Computed values

S1 Te1 Th1 [P-62m] was studied in DFT (r2SCAN), where its net magnetization equals 0.00 μB per atom. Within DFT (r2SCAN), the L12 trinickel silicide(221) surface (no spin) is found to have a specific surface energy of 2.42 J m⁻². Within DFT (PBEsol), La1 N2 Ti1 [P4/nmm] is found to have a ρ of 6.38 g cm⁻³, an energy relative to the most stable decomposition products of 63 meV/atom and a DOS at the Fermi level of 0.34 per eV per atom. As5 Co8 Ge3 [Pm] was studied in DFT (r2SCAN), where its incompressibility equals 173 GPa. Within DFT (r2SCAN), B8 Cl1 N3 Sc8 [P3m1] is found to have an energy relative to the most stable decomposition products of 32 meV/atom, a cohesive energy per atom of 6.22 eV per atom and a DOS at the Fermi level of 0.23 per eV per atom. Within DFT (r2SCAN), Rh2Ir3 [I4/mmm] is found to have a net magnetization of 0.00 μB per atom. Within r2SCAN+U, the Ca2 O9 Ti5(2-10) surface [P1] (on: cation) is found to have a CO adsorption energy at a metal or metalloid cation site of -2.11 eV. Within HSE06 with spin-orbit coupling, Bi4 S1 Se4 Te1 [R-3m] is found to have a ΔE_g (smallest vertical gap minus band gap, HSE06 with SOC) of 0.00 eV and a decrease in the HSE06 bandgap on including SOC of 0.64 eV. Within r2SCAN+U+rVV10, Ni2V4MoO15 [C2/m] is found to have a V/N of 11.2 A^3/atom. Nb10 O23 [C2/m] was studied in DFT (r2SCAN) (remark: the magnetic order is undecided), where its maximum local magnetic moment equals 0.26 μB, its J_s equals 0.03 T, its absolute spin polarisation at the Fermi level equals 44 % and its ferromagnetic stabilization energy relative to the lowest competing magnetic order equals 0.0 meV per magnetic atom. Al4 Fe9 Ti3 [P4/mmm] was studied in DFT (r2SCAN), where its ρ equals 6.05 g cm⁻³, its energy relative to the most stable decomposition products equals 60 meV/atom, its cohesive energy per atom equals 4.62 eV per atom and its DOS at the Fermi level equals 0.72 per eV per atom. Within DFT (r2SCAN), δ′-strontium metasilicate is found to have a V/N of 13.7 A^3/atom. Measurements on SrSiO3 (C2/c) find a volume of 14.92 Å³/atom (293 K, diffraction).